Calculated properties

According to DFT-HSE06, an Ag-on-Pb substitution (Ag_{Pb}) (site 2 of 3) in Pb3TiO5 [P21] (16.7% Ag doping) has a theoretical largest spacing between adjacent energy levels near the Fermi level of 1.445 eV, a theoretical energy separation between the highest filled and lowest empty states of 1.445 eV, a net spin magnetisation per cell of 1 Bohr magnetons and a maximum local spin moment of 0.493 Bohr magnetons. Experiment gives undoped Mg2Si (Fm-3m) a band gap of 0.77 eV (extrapolated to 0 K). At the DFT-HSE06 level, Zr substituting for Mg in Mg2Si [Fm-3m] (6.25% Zr) (remark: doubtful: the moment doesn't fit the electron count, so bands are partly filled on this k-mesh) shows a theoretical largest spacing between adjacent energy levels near the Fermi level of 0.505 eV, a theoretical energy separation between the highest filled and lowest empty states of 0.000 eV, a net spin magnetisation per cell of 0.750 Bohr magnetons and a maximum local spin moment of 0.315 Bohr magnetons. At the DD-r2SCANH level, a neutral vacant Ba site (Va_{Ba}) (site 2 of 2) in Ba2CN2BrI [Cm] (28-atom supercell) shows a theoretical largest spacing between adjacent energy levels near the Fermi level of 3.811 eV, a theoretical energy separation between the highest filled and lowest empty states of 1.317 eV, a net spin magnetisation per cell of 2 Bohr magnetons and a maximum local spin moment of 0.452 Bohr magnetons. At the DFT-PBEsol level, MgHfN2 [R-3m] shows a theoretical largest spacing between adjacent energy levels near the Fermi level of 1.143 eV and a theoretical energy separation between the highest filled and lowest empty states of 1.143 eV. At the DFT-HSE06 level, a Cu-on-Zn substitution (Cu_{Zn}) (4-fold site) in KZn4P3 [R-3m] (on 1 of 16 sublattice sites) shows a theoretical largest spacing between adjacent energy levels near the Fermi level of 1.123 eV and a theoretical energy separation between the highest filled and lowest empty states of 0.000 eV. According to DD-r2SCANH, matlockite-type calcium hydride chloride has a theoretical largest spacing between adjacent energy levels near the Fermi level of 6.330 eV and a theoretical energy separation between the highest filled and lowest empty states of 6.330 eV. According to PBEsol+SOC, O1-NiO2 [P-3m1] has a theoretical largest spacing between adjacent energy levels near the Fermi level of 0.748 eV and a theoretical energy separation between the highest filled and lowest empty states of 0.748 eV. Experiment gives CdSnP2 (I-42d) a band gap of 1.23 eV (77 K, direct, A transition, photoluminescence). According to DFT-HSE06, chalcopyrite CdSnP2 [I-42d] has a theoretical largest spacing between adjacent energy levels near the Fermi level of 1.208 eV and a theoretical energy separation between the highest filled and lowest empty states of 1.208 eV. According to DD-r2SCANH, a neutral Ti-on-Ta antisite defect (Ti_{Ta}) (8-fold site) in MgTiTa2O8 [C2] (24-atom supercell) has a theoretical largest spacing between adjacent energy levels near the Fermi level of 3.598 eV, a theoretical energy separation between the highest filled and lowest empty states of 0.000 eV, a net spin magnetisation per cell of 1 Bohr magnetons and a maximum local spin moment of 0.157 Bohr magnetons. At the DD-RSH-CAM level, an Os-on-Fe substitution (Os_{Fe}) in LiNbFeSn [F-43m] (on 1 of 8 sublattice sites) shows a theoretical largest spacing between adjacent energy levels near the Fermi level of 0.574 eV and a theoretical energy separation between the highest filled and lowest empty states of 0.574 eV. According to DFT-r2SCAN, Cd7Se6Te [R3m] has a theoretical largest spacing between adjacent energy levels near the Fermi level of 0.406 eV and a theoretical energy separation between the highest filled and lowest empty states of 0.406 eV. According to DFT-HSE06, a neutral Si-on-S antisite defect (Si_{S}) (5-fold site) in calcium thiosilicate (Ca2SiS4) [Ama2] (28-atom supercell) has a theoretical largest spacing between adjacent energy levels near the Fermi level of 1.476 eV, a theoretical energy separation between the highest filled and lowest empty states of 1.476 eV, a net spin magnetisation per cell of 2 Bohr magnetons and a maximum local spin moment of 0.453 Bohr magnetons. At the DFT (LDA) level, SrH4O2Cl2 [C2/c] shows a theoretical largest spacing between adjacent energy levels near the Fermi level of 4.984 eV and a theoretical energy separation between the highest filled and lowest empty states of 4.984 eV. According to DFT-HSE06, an As-on-O substitution (As_{O}) (site 7 of 8) in AgNb3O8 [Cm] (on 1 of 24 sublattice sites) (remark: doubtful: the moment doesn't fit the electron count, so bands are partly filled on this k-mesh) has a theoretical largest spacing between adjacent energy levels near the Fermi level of 1.405 eV, a theoretical energy separation between the highest filled and lowest empty states of 0.000 eV, a net spin magnetisation per cell of 0.501 Bohr magnetons and a maximum local spin moment of 0.091 Bohr magnetons. At the DFT-r2SCAN level, a neutral vacant O site (Va_{O}) (site 3 of 4) in ordered Sn0.5Si0.25Ge0.25O2 [C2] (24-atom supercell) shows a theoretical largest spacing between adjacent energy levels near the Fermi level of 3.290 eV and a theoretical energy separation between the highest filled and lowest empty states of 3.290 eV. At the DFT-HSE06 level, Na substituting for K (18-fold site) in K2PdO2 [Cmc21] (1 in 12) shows a theoretical largest spacing between adjacent energy levels near the Fermi level of 3.276 eV and a theoretical energy separation between the highest filled and lowest empty states of 3.276 eV. At the DFT-r2SCAN level, Ta2VO6 [P42/mnm] (remark: not the ground state) shows a theoretical largest spacing between adjacent energy levels near the Fermi level of 0.291 eV and a theoretical energy separation between the highest filled and lowest empty states of 0.291 eV. According to LMBJ, Ga2Al5N7 [C2/m] has a theoretical largest spacing between adjacent energy levels near the Fermi level of 4.368 eV and a theoretical energy separation between the highest filled and lowest empty states of 4.368 eV. According to DFT-HSE06, V substituting for Pt in Zr2SnPtS8 [P-3m1] (1 in 4) has a theoretical largest spacing between adjacent energy levels near the Fermi level of 0.538 eV, a net spin magnetisation per cell of 1 Bohr magnetons and a maximum local spin moment of 1.395 Bohr magnetons. At the mBEEF level, a neutral vacant N site (Va_{N}) (site 3 of 3) in PbN3Cl [P21/m] (40-atom supercell) shows a theoretical largest spacing between adjacent energy levels near the Fermi level of 2.488 eV and a theoretical energy separation between the highest filled and lowest empty states of 0.616 eV. At the DFT-HSE06 level, Cd3HgZn2Se6 [Cm] shows a theoretical largest spacing between adjacent energy levels near the Fermi level of 1.349 eV and a theoretical energy separation between the highest filled and lowest empty states of 1.349 eV. At the mTASK level, ScTl2BiSe4 [P2/m] shows a theoretical largest spacing between adjacent energy levels near the Fermi level of 1.558 eV and a theoretical energy separation between the highest filled and lowest empty states of 1.558 eV. At the DFT-PBEsol level, a S-on-O substitution (S_{O}) (site 1 of 3) in RbScCr2O8 [C2/m] (on 1 of 24 sublattice sites) shows a theoretical largest spacing between adjacent energy levels near the Fermi level of 1.734 eV and a theoretical energy separation between the highest filled and lowest empty states of 1.734 eV. Measurements on WO3 (P21/c) find a band gap of 2.7 eV (indirect). According to HSEsol, tungsten trioxide (WO3) [P-421m] has a theoretical largest spacing between adjacent energy levels near the Fermi level of 2.191 eV and a theoretical energy separation between the highest filled and lowest empty states of 2.191 eV. According to DFT-HSE06, a neutral vacant S site (Va_{S}) (site 1 of 6) in Cd2Zn5S6Se [R3m] (42-atom supercell) has a theoretical largest spacing between adjacent energy levels near the Fermi level of 1.736 eV and a theoretical energy separation between the highest filled and lowest empty states of 1.736 eV. At the DFT-r2SCAN level, a Bi-on-Sn substitution (Bi_{Sn}) (site 3 of 3) in ordered SnSSe0.75Te0.25 [Cm] (on 1 of 8 sublattice sites) shows a theoretical largest spacing between adjacent energy levels near the Fermi level of 0.371 eV and a theoretical energy separation between the highest filled and lowest empty states of 0.000 eV. At the DFT-HSE06 level, Sb substituting for Bi in Bi2SiO5 [Cmc21] (1 in 8) shows a theoretical largest spacing between adjacent energy levels near the Fermi level of 3.823 eV and a theoretical energy separation between the highest filled and lowest empty states of 3.823 eV. In experiments on ZnS (P63mc), the band gap is 3.84 eV (6H). According to M11-L, 6H-zinc sulfide [P63mc] has a theoretical largest spacing between adjacent energy levels near the Fermi level of 2.031 eV and a theoretical energy separation between the highest filled and lowest empty states of 2.031 eV. According to DFT-PBEsol, a neutral H vacancy in K4H3F [Pm-3m] (32-atom cell) has a theoretical largest spacing between adjacent energy levels near the Fermi level of 2.310 eV and a theoretical energy separation between the highest filled and lowest empty states of 0.729 eV. According to DFT-HSE06, a vanadium-on-Ag substitution (site 1 of 2) in Ag3PSe4 [Pmn21] (8.33% V doping) has a theoretical largest spacing between adjacent energy levels near the Fermi level of 1.221 eV and a theoretical energy separation between the highest filled and lowest empty states of 1.221 eV. At the DFT-PBEsol level, GeSi5 [P-6m2] shows a theoretical largest spacing between adjacent energy levels near the Fermi level of 0.260 eV and a theoretical energy separation between the highest filled and lowest empty states of 0.260 eV. At the DFT-HSE06 level, mullite-type Bi2Al4O9 shows a theoretical largest spacing between adjacent energy levels near the Fermi level of 4.197 eV and a theoretical energy separation between the highest filled and lowest empty states of 4.197 eV.